Calculated properties

Q: What does PBEsol give for β-strontium disilicide?
A: The near-Fermi-level density of states (DOS, window half-width ≈ 0.4 eV) is 0.278 states/eV per atom.

Q: What does rSCAN give for Zr2CSe MAX phase (P63/mmc)?
A: The near-Fermi-level density of states (DOS, window half-width ≈ 0.4 eV) is 0.233 states/eV per atom.

Q: What does PBEsol give for body-centered cubic tantalum metal?
A: The near-Fermi-level density of states (DOS, window half-width ≈ 0.4 eV) is 1.274 states/eV per atom, the ħω_p (directional average) is 9.090 eV and the (ρλ)_avg over directions is 4.134 10⁻¹⁶ Ω m².
When Ta (Im-3m) is measured, the plasma energy is 7.2 eV (295 K, Drude fit).

Q: What does PBEsol give for ordered Hf0.5Zr0.5VSiGe (Pmm2) (1:1 superlattice)?
A: The near-Fermi-level density of states (DOS, window half-width ≈ 0.4 eV) is 0.790 states/eV per atom.

Q: What does r2SCAN give for ordered Hf0.5Zr0.5N (C2/m)?
A: The near-Fermi-level density of states (DOS, window half-width ≈ 0.4 eV) is 0.302 states/eV per atom.

Q: What does revPBE give for nickel monoboride (NiB) (Pnma)?
A: The near-Fermi-level density of states (DOS, window half-width ≈ 0.4 eV) is 0.413 states/eV per atom.

Q: What does r2SCAN give for B2 MgLi?
A: The near-Fermi-level density of states (DOS, window half-width ≈ 0.4 eV) is 0.382 states/eV per atom, the VRH shear modulus G is 18.16 GPa, the modulus of elasticity (Hill average) is 44.39 GPa, the c11 is 38.06 GPa, the c12 is 20.92 GPa and the c44 is 29.87 GPa.

Q: What does LDA give for TaNbW2Mo2 (Aem2) (2 + 2 superlattice)?
A: The near-Fermi-level density of states (DOS, window half-width ≈ 0.4 eV) is 0.518 states/eV per atom.

Q: What does WC give for Fe2Ni2Co (P4/m) (1 + 1 superlattice) (remark: doubtful: the average over energy may be far from the value at the Fermi level itself, and can even change the other way)?
A: The near-Fermi-level density of states (DOS, window half-width ≈ 0.4 eV) is 0.942 states/eV per atom and the spin polarisation near the Fermi level is -32.82 %.

Task: estimate the GFN1-xTB (tight binding) result for MoTiSe4 (P-6m2) (remark: doubtful: it relaxed to a cell whose proportions differ from the given one's by over 8%).
Answer: near-Fermi-level density of states (DOS, window half-width ≈ 0.4 eV) 0.572 states/eV per atom

Q: What does LDA give for ordered Cd0.5Zn0.5O (P4/mmm) (remark: doubtful)?
A: The near-Fermi-level density of states (DOS, window half-width ≈ 0.4 eV) is 0.040 states/eV per atom.

Q: What does PBE give for NiCoFe2B4 (Pm) (1:1 superlattice)?
A: The near-Fermi-level density of states (DOS, window half-width ≈ 0.4 eV) is 0.573 states/eV per atom and the max. atomic spin moment ms is 0.883 μB.

Q: What does r2SCAN give for ordered LaPtSi0.5Ge0.5 (Pmm2) (2:2 superlattice)?
A: The near-Fermi-level density of states (DOS, window half-width ≈ 0.4 eV) is 0.604 states/eV per atom.

Task: estimate the LDA (VWN) result for fcc cobalt.
Answer: near-Fermi-level density of states (DOS, window half-width ≈ 0.4 eV) 1.225 states/eV per atom, spin polarisation near the Fermi level -59.40 % and max. atomic spin moment ms 1.660 μB
Measurements on Co (cubic close-packed (fcc), nanocrystalline, Fm-3m) find an ordered moment of 1.8 μB (film, 21.6 nm, for Co, 300 K, SQUID magnetometry).

Q: What does r2SCAN+rVV10 give for ordered Ba0.5Sr0.5Al4 (P4/mmm) (1:1 superlattice)?
A: The near-Fermi-level density of states (DOS, window half-width ≈ 0.4 eV) is 0.235 states/eV per atom.

Task: estimate the PBE result for ordered Hf0.5Ti0.5VSi4 (Amm2).
Answer: near-Fermi-level density of states (DOS, window half-width ≈ 0.4 eV) 0.507 states/eV per atom

Task: estimate the PBE result for CoNiAgCuSn4 (Pm) (2 + 2 superlattice) (remark: doubtful: the k-mesh, or the interpolation on it, may be too coarse).
Answer: near-Fermi-level density of states (DOS, window half-width ≈ 0.4 eV) 0.582 states/eV per atom

Q: What does LDA give for AlCdC2Ni6 (P4/mmm) (1:1 superlattice)?
A: The near-Fermi-level density of states (DOS, window half-width ≈ 0.4 eV) is 0.531 states/eV per atom.

Task: estimate the MS2 result for platinum (Pt) (Fm-3m).
Answer: near-Fermi-level density of states (DOS, window half-width ≈ 0.4 eV) 1.452 states/eV per atom, ħω_p (directional average) 9.026 eV and (ρλ)_avg over directions 3.482 10⁻¹⁶ Ω m²
Experimentally, it has a plasma energy of 5.15 eV (fcc, optical).

Task: estimate the PBE result for MgIrY (Imma).
Answer: near-Fermi-level density of states (DOS, window half-width ≈ 0.4 eV) 0.621 states/eV per atom

Task: estimate the MS2 result for Co2Ni2Si3Ge (Pm) (1 + 1 superlattice).
Answer: near-Fermi-level density of states (DOS, window half-width ≈ 0.4 eV) 0.324 states/eV per atom

Q: What does PBE give for Bi8AuPd (C222)?
A: The near-Fermi-level density of states (DOS, window half-width ≈ 0.4 eV) is 0.548 states/eV per atom.

Task: estimate the PBEsol result for Sn2CSi (P-4m2).
Answer: near-Fermi-level density of states (DOS, window half-width ≈ 0.4 eV) 0.149 states/eV per atom

Q: What does PBEsol give for molybdenum (Mo) (Im-3m)?
A: The near-Fermi-level density of states (DOS, window half-width ≈ 0.4 eV) is 0.643 states/eV per atom, the ħω_p (directional average) is 8.841 eV and the (ρλ)_avg over directions is 5.863 10⁻¹⁶ Ω m².
In the lab, Mo (Im-3m) shows a plasma energy of 5.78 eV (from infrared Drude fit, optical). In the lab, Mo (Im-3m) shows a product of resistivity and mean free path of 6.2 10⁻¹⁶ Ω m² (film, 295 K, by Fuchs' model, Fuchs-Sondheimer fit of resistivity against thickness).